DFT results

- orthorhombic Fe14GaGe (space group Cmmm): r2SCAN closest Fe–Fe contact distance 2.46 angstrom, first-neighbor distance r(Fe–Ga) 2.50 angstrom, first-neighbor distance r(Fe–Ge) 2.50 angstrom
- hexagonal ScMnP (space group P-62m): r2SCAN (remark: metallic, and in good metals electrons carry most of the heat) Pugh's ductility index (B/G) 1.34, longitudinal elastic wave velocity (v_l) 6.98 km s⁻¹, sound velocity v_T (shear mode) 4.27 km s⁻¹, mean sound speed 4.71 km s⁻¹, Debye temperature θ_D 564 K, κ_L,min 1.4 W/m-K
- monoclinic Ca3Ga3Al (space group C2/m): r2SCAN reflection dip wavelength λ_dip 460 nm, reflectivity at the dip wavelength 51 %
- KFeP2O7 (space group P21/c): r2SCAN+U number of electrons in occupied 3p states per K atom 6.0, occupied K 3p band center relative to the valence band maximum -11.09 eV, number of electrons in occupied 3d states per Fe atom 5.6, occupied Fe 3d band center relative to the valence band maximum -5.72 eV, number of electrons in occupied 3p states per P atom 1.1, occupied P 3p band center relative to the valence band maximum -5.24 eV
- ZnTe (space group Cmcm): r2SCAN+rVV10 modulus of rigidity (G) 21.9 GPa, elastic modulus (E) 55.3 GPa, Poisson's ratio σ 0.26, density 6.60 g/cc, bulk modulus (K) 30.5 GPa, universal anisotropy factor A_U 2.0; vs observed: ZnTe (F-43m): shear modulus 23.5 GPa, Young's modulus 61.1 GPa, Poisson's ratio 0.31, density 5.636 g/cm³ (300 K), bulk modulus 51 GPa
- tetragonal LaIrC (space group P4_2/mmc): r2SCAN theoretical band gap with SOC 0.00 eV
- tetragonal Li2LaAlO4 (space group I-42m): r2SCAN shifted to the HSE06 gap photon energy at which the direct absorption coefficient reaches 1 μm⁻¹ 6.69 eV, theoretical offset of the absorption onset above the band gap 0.13 eV, photon energy at which the direct absorption coefficient reaches 10 μm⁻¹ 6.97 eV, 589 nm absorption coefficient due to k-conserving transitions 0.00 per μm, maximum theoretical PV efficiency for a 0.5-micrometer-thick absorber (direct absorption only) 0.0 %
- triclinic C28H30MnN6O8S2 (space group P-1): r2SCAN+rVV10 modulus of rigidity (G) 4.4 GPa, elastic modulus (E) 12.0 GPa, Poisson's ratio σ 0.36, density 1.53 g/cc, bulk modulus (K) 12.9 GPa, universal anisotropy factor A_U 4.6